First-principles data

| Crystal | Symmetry | Case | Functional | Remark | Electron affinity [eV] | experimental value |
|---|---|---|---|---|---|---|
| orthorhombic Li$_{2}$GeO$_{3}$ (lithium metagermanate) | Cmc2$_{1}$, No. 36 | (100) face, 9.6 Å thin film | HSE06@PBE | - | 2.00 | - |
| CdZn2S2Se | Imm2 | (100) surface, 5.9 Å film | HSE06@PBE | - | 3.54 | - |
| ScInN$_{2}$ | - | slab cut parallel to the (010) plane, film thickness ~9 Å | DFT-PBE | - | 2.67 | - |
| rhombohedral MgZnO$_{2}$ | R$\bar{3}$m, No. 166 | (11$\bar{2}$0) face, 9.1 Å thin film | PBE0@PBE | - | 3.15 | - |
| monoclinic Ga2S3 | Cc | (010) surface, 13.1 Å film | HSE06@PBE | - | 4.13 | - |
| trigonal Cd$_{2}$HgSeTe$_{2}$ | P3m1, No. 156 | (11$\bar{2}$0) face, 6.7 Å thin film | DFT-HSE06 | - | 3.76 | - |
| rock-salt SnSe | Fm-3m | (001) surface, 15.0 Å film | BLYP | - | 3.54 | SnSe (orthorhombic (GeS-type, Pnma)): electron affinity = 4.03 eV ((100) face, photoemission plus optical absorption) |
| monoclinic HfZrS$_{6}$ | Pm, No. 6 | free-standing 2D crystal, 2-layer slab | PW91 | doubtful | 5.08 | - |